Computed values

We ran GGA-PBEsol on Zr3Ti3Ge2P (P-62m) and found that its volume is 17.0 Å³ per atom.
When Rb2PdH2 (I4/mmm) is calculated with GGA-PBEsol, the volume is 22.8 Å³ per atom.
We ran r²SCAN on B substituting for C (next to 2 Sc and 4 Ta) in ScTaC2 (Pmmn) (25% B) and found that its density of states within about 0.4 eV of the Fermi level is 0.264 states/eV per atom.
We ran HSE on the (100) surface of Sc5SeS5 (C2/m) (10.9 Å film) (remark: doubtful) and found that its work function is 3.27 eV.
When Ta3Sn (P4/mmm) is calculated with r2SCAN+SOC, the density of states within about 0.4 eV of the Fermi level is 0.653 states/eV per atom.
We ran GGA-PBEsol on Hf5MoRu4 (P4/mmm) and found that its formation energy is -0.61 eV per atom.
We ran HSE on a Ti-for-Cr substitution (TiCr) in Ta2CrB2 (P4/mbm) (1 out of 6) and found that its density of states within about 0.4 eV of the Fermi level is 0.220 states/eV per atom.
We ran GGA-PBEsol on a neutral Ga-on-Fe antisite (GaFe) in UFeGa5 (P4/mmm) (simulation box of 28 atoms) (remark: doubtful: the run may have ended in a false, metastable or unconverged electronic or spin state) and found that its density of states within about 0.4 eV of the Fermi level is 1.009 states/eV per atom, its spin polarisation near the Fermi level is 2.24 %, its net spin moment of the cell is 0.218 μB and its largest spin moment on one atom is 0.071 μB.
When a Si-for-Bi substitution (SiBi) (site 2 of 3) in Bi3InSe6 (Cm) (1 out of 9) is calculated with HSE06+D3(BJ), the computed widest gap near the Fermi level is 0.565 eV, the computed gap between filled and empty levels is 0.565 eV, the net spin moment of the cell is 1 μB and the largest spin moment on one atom is 0.215 μB. In experiments on Bi1.5In0.5Se3 (alloy, R-3m), the band gap is 0.6 eV (film, optical).
We ran GGA-PBEsol on Ti2TaMo3 (P4mm) and found that its density of states within about 0.2 eV of the Fermi level is 1.131 states/eV per atom.
We ran rev-vdW-DF2 on P substituting for Te (site 2 of 4) in Hf3ZrSe4Te4 (P3m1) (1 in 12) and found that its density of states within about 0.4 eV of the Fermi level is 0.260 states/eV per atom.
We ran r2SCAN+D3(BJ) on a two-dimensional (2D) nanosheet of Zr3TaSe7Te (Cm) (1L) and found that its density of states within about 0.2 eV of the Fermi level is 0.329 states/eV per atom.
We ran PET-OMat-S (machine-learned potential) on Ta4Co3Ru5Al4 (P-43m) and found that its bulk modulus is 215 GPa.
When a Nb-for-Ti substitution (NbTi) (14-fold site) in Ti2Sn (P6_3/mmc) (1 out of 24) is calculated with GGA-PBEsol, the density of states within about 0.4 eV of the Fermi level is 0.900 states/eV per atom.
We ran GGA-PBEsol on Ge4P7N (R3) and found that its density of states within about 0.4 eV of the Fermi level is 0.259 states/eV per atom.
We ran r2SCAN+SOC on the (11-20) surface plane of HfV3C4 (R-3m) (film thickness 4.5 Å) (remark: doubtful: it includes the strain energy of another functional's geometry) and found that its surface energy is 3.33 J/m².
When SrLa4Pt4 (I4/m) is calculated with GGA-PBEsol, the formation energy is -0.92 eV per atom.
When a Sb-for-Se substitution (SbSe) (3-fold site) in a sheet of ZrSe3 (x_Sb = 4.17%) is calculated with r²SCAN, the height between the outermost atoms is 6.966 Å, the mean distance from the doped site to its nearest neighbour is 2.550 Å and the change in area per atom is -2.561 %.
We ran GGA-PBEsol on LaInZnTe3 (P2_1/m) (remark: without LO-TO splitting) and found that its highest zone-center phonon frequency is 181 cm⁻¹.
We ran DFT-LDA on the (010) surface plane of In5Cl3I2 (C2/m) (film thickness 4.8 Å) and found that its electron affinity is 2.61 eV.
When the (110) surface of TaWN2 (Cmc21) (4.1 Å film) is calculated with HISS (remark: doubtful: it includes the strain energy of another functional's geometry), the surface energy is 2.82 J/m².
When the (100) surface plane of Ag2In3 (C2/m) (film thickness 13.5 Å) is calculated with HISS, the computed band gap is 0.00 eV.
We ran GGA-PBEsol on the (100) surface plane of Li2ZrO3 (Cmmm) (film thickness 10.5 Å) and found that its surface energy is 1.00 J/m².
When Cu substituting for Ge in ZnGeO3 (Pnma) (1 in 8) is calculated with r2SCAN+rVV10, the net spin moment of the cell is 1 μB and the largest spin moment on one atom is 0.554 μB.
We ran HSE on Ti2VGe2 (P4/mbm) and found that its computed band gap is 0.00 eV.
When the (100) surface plane of In4GaAs5 (I-4) (film thickness 19.0 Å) is calculated with HSE, the computed smallest direct gap is 1.229 eV. Experimentally, Ga0.2In0.8As (alloy, F-43m) has a band gap of 0.51 eV (film, 300 K, direct; epitaxial single crystal on (100) GaAs, n = 1e17-1e18 cm-3, electroreflectance).
When the (10-10) surface plane of ZrNiAuAl (P-3m1) (film thickness 3.7 Å) is calculated with WC (remark: doubtful: it includes the strain energy of another functional's geometry), the surface energy is 2.40 J/m².
We ran rSCAN on the (10-10) surface of Ca2CdO3 (P-3m1) (11.7 Å film) and found that its electron affinity is 2.41 eV.
When LaS2 (Pnma) is calculated with r2SCAN+D3(BJ)-ATM, the computed widest gap near the Fermi level is 0.885 eV and the computed gap between filled and empty levels is 0.885 eV.
We ran GGA-PBEsol on DyTi2In3Ga (Fmm2) and found that its volume is 20.2 Å³ per atom.
We ran BEEF-vdW on the (100) surface plane of LaCoNiP2 (I-4m2) (film thickness 3.8 Å) and found that its density of states within about 0.2 eV of the Fermi level is 0.431 states/eV per atom and its largest spin moment on one atom is 0.000 μB.
When Ga4As2PBi (P-42m) is calculated with r²SCAN, the formation energy is -0.29 eV per atom.